Simulation summary

orthorhombic Zr₂PdSi₂ [Immm, no. 71], +2% [010] uniaxial strain; optB88-vdW; density of states within about 0.2 eV of the Fermi level: 0.673 states/eV per atom
Mg4ZnGa [P4/mmm], +3% uniaxial strain along [100]; GGA-PBEsol; density of states within about 0.2 eV of the Fermi level: 0.386 states/eV per atom; uniaxial stress, positive in tension: 1.249 GPa
tetragonal PdNiSn [P4/nmm, no. 129]; PBEsol+SOC; density of states within about 0.2 eV of the Fermi level: 0.260 states/eV per atom
MoPt3 [Pmmm]; LDA; density of states within about 0.2 eV of the Fermi level: 0.738 states/eV per atom; mean Fermi velocity: 5.141 10⁵ m/s
monoclinic Co₂Pt₅Ni₃ [C2/m, no. 12], under biaxial strain of -0.8% in the (001) plane; GGA-PBEsol; density of states within about 0.2 eV of the Fermi level: 1.280 states/eV per atom; spin polarisation near the Fermi level: -54.37 %; largest spin moment on one atom: 1.895 μB; energy relative to the unstrained cell: 2.193 meV/atom; mean in-plane stress, positive in tension: -3.298 GPa
EuRh2 [Fd-3m]; WC; density of states within about 0.2 eV of the Fermi level: 2.583 states/eV per atom; spin polarisation near the Fermi level: 76.31 %; largest spin moment on one atom: 6.552 μB
trigonal PtRuF₆ [P312, no. 149]; LDA; density of states within about 0.2 eV of the Fermi level: 0.592 states/eV per atom; largest spin moment on one atom: 0.109 μB
orthorhombic B₅N₄Sb [Imm2, no. 44], with the lattice vectors of B₅N₄As; WC; density of states within about 0.2 eV of the Fermi level: 0.103 states/eV per atom
orthorhombic Mg₂Cd₃InCu₂ [C222, no. 21]; AM05; density of states within about 0.2 eV of the Fermi level: 0.316 states/eV per atom
tetragonal CaCo₂Ge₂ [I4/mmm, no. 139], with the lattice vectors of CaCo₂Sn₂; r2SCAN+rVV10 (remark: doubtful: a control may not isolate what it is meant to, or may not be quite as described); density of states within about 0.2 eV of the Fermi level: 0.650 states/eV per atom
CuAl2-type iron digermanide; MS-PBEl; density of states within about 0.2 eV of the Fermi level: 0.369 states/eV per atom; spin polarisation near the Fermi level: -2.68 %; largest spin moment on one atom: 1.421 μB [observed: ordered moment 1.2 μB (tetragonal Al2Cu type, for Fe)]
cubic Mn₂CoMg [F4̄3m, no. 216]; LDA (remark: not the ground state; doubtful); density of states within about 0.2 eV of the Fermi level: 1.209 states/eV per atom; mean Fermi velocity: 1.453 10⁵ m/s; spin polarisation near the Fermi level: 82.84 %; largest spin moment on one atom: 2.019 μB
trigonal SrCaCu₂As₂ [P3̄m1, no. 164], +1.5% [0001] uniaxial strain; rMS-RPBEl; density of states within about 0.2 eV of the Fermi level: 0.117 states/eV per atom
orthorhombic RuOCl₂ [Immm, no. 71], at 4 gigapascals; vdW-DF-cx; density of states within about 0.2 eV of the Fermi level: 0.244 states/eV per atom; mean Fermi velocity: 7.182 10⁵ m/s
orthorhombic FeAlSi₂ [Cmcm, no. 63]; TPSS; density of states within about 0.2 eV of the Fermi level: 0.357 states/eV per atom
Cu2TeSe6 [P-31m]; AM05 (remark: doubtful); density of states within about 0.2 eV of the Fermi level: 0.583 states/eV per atom
Pt2Ge3Se5 [R-3m], at 12 GPa; AM05 (remark: doubtful); density of states within about 0.2 eV of the Fermi level: 0.392 states/eV per atom
orthorhombic Ti₃In [Cmcm, no. 63]; r2SCAN+rVV10 (remark: doubtful: the average over energy may be far from the value at the Fermi level itself, and can even change the other way); density of states within about 0.2 eV of the Fermi level: 0.856 states/eV per atom
trigonal Zr₃NbMg₂C₂ [P3m1, no. 156]; HSE; density of states within about 0.2 eV of the Fermi level: 0.572 states/eV per atom; shear modulus (Hill average): 51.41 GPa; Young's modulus (Hill average): 132.3 GPa; elastic constant C11: 239.0 GPa; elastic constant C12: 75.17 GPa; elastic constant C13: 33.87 GPa
tetragonal Zr₂MnFeIr₂Al₂ [P4̄m2, no. 115]; SCAN+rVV10; density of states within about 0.2 eV of the Fermi level: 0.547 states/eV per atom; spin polarisation near the Fermi level: 4.66 %; largest spin moment on one atom: 3.556 μB
Zn2In2GaGe [P1]; r²SCAN; density of states within about 0.2 eV of the Fermi level: 0.312 states/eV per atom
trigonal Hf₂Ni₄ZnAl [P3̄m1, no. 164]; WC; density of states within about 0.2 eV of the Fermi level: 0.650 states/eV per atom
rhombohedral AgRh₇ [R3̄m, no. 166]; r²SCAN; density of states within about 0.2 eV of the Fermi level: 1.201 states/eV per atom
Nb2PdSe4 [C2/m], on the lattice of Nb2PdTe4; optB86b-vdW (remark: doubtful: a control may not isolate what it is meant to, or may not be quite as described); density of states within about 0.2 eV of the Fermi level: 0.362 states/eV per atom